{"compound": "ordered InP0.5Sb0.5", "space_group": "P3m1, trigonal", "method": "PW91", "calculated gap between filled and empty levels [eV]": 0.000}
{"compound": "NiAs-type NiS (11-20) surface", "system": "5.1 Å film", "method": "DFT (r2SCAN)", "calculated band gap [eV]": 0.0, "lab value": "bulk NiS (hexagonal NiAs-type, low-temperature phase, P63/mmc): band gap 0.15 eV (single crystal, optical reflectivity)"}